PBEsol predicts that monoclinic Ga4N3As [No. 8] has a mean atomic volume of 13.8 Å^3/atom. PET-OMat-S (machine-learned potential) predicts that SrP3 [C2/m] has a mean atomic volume of 22.8 Å^3/atom. HSE06+D3 predicts that trigonal CdPb2I6 [No. 162] (at 6 GPa) has a mean atomic volume of 33.1 Å^3/atom. r²SCAN0 gives orthorhombic ZnCdMg2Te2Se2 [No. 25] a mean atomic volume of 29.0 Å^3/atom. r²SCAN+SOC gives tetragonal In2HfTi3 [No. 123] a mean atomic volume of 19.4 Å^3/atom. r2SCAN predicts that tetragonal NbTi3Zr4Ge4 [No. 121] has a mean atomic volume of 18.2 Å^3/atom. LDA gives trigonal Al2InN3 [No. 156] (at 3 GPa) a mean atomic volume of 11.6 Å^3/atom. r2SCAN predicts that AgGaSnSe4 [I-4] has a mean atomic volume of 27.5 Å^3/atom. MACE-MPA-0 (machine-learned potential) gives InNbO4 [Cmmm] a mean atomic volume of 13.0 Å^3/atom. Measurements on InNbO4 (P2/c) find a volume of 11.96 Å³/atom (diffraction). r2SCAN predicts that tetragonal InCu2Pt [No. 119] has a mean atomic volume of 14.6 Å^3/atom. PBEsol gives monoclinic indium disilicate [No. 14] a mean atomic volume of 11.9 Å^3/atom. Measurements on In2Si2O7 (C2/m) find a volume of 11.89 Å³/atom (300 K, diffraction). HSE06 gives orthorhombic Ni2W [No. 63] a mean atomic volume of 12.0 Å^3/atom.